Computed values

Compound & Space group & System & lab value & Functional & Remark & Result \\
\hline
Ag$_{2}$ZnMgCs$_{2}$S$_{4}$ & C222 & - & - & WC & - & formation energy -1.00 eV per atom \\
ScOCl & Pmmn & two-dimensional structure, layer number N = 1 & - & HISS & - & electron affinity 3.04 eV \\
Ga$_{4}$PAs$_{2}$Sb & Amm2 & neutral antisite As on the P sublattice, 32-atom simulation cell, with respect to the elemental phases & - & HSE & doubtful: it includes the strain energy of another functional's geometry & formation energy -0.03 eV \\
DyRbO$_{2}$ & R$\bar{3}$m & - & volume = 16.96 Å³/atom (diffraction) & GGA-PBEsol & - & volume 16.7 Å³ per atom \\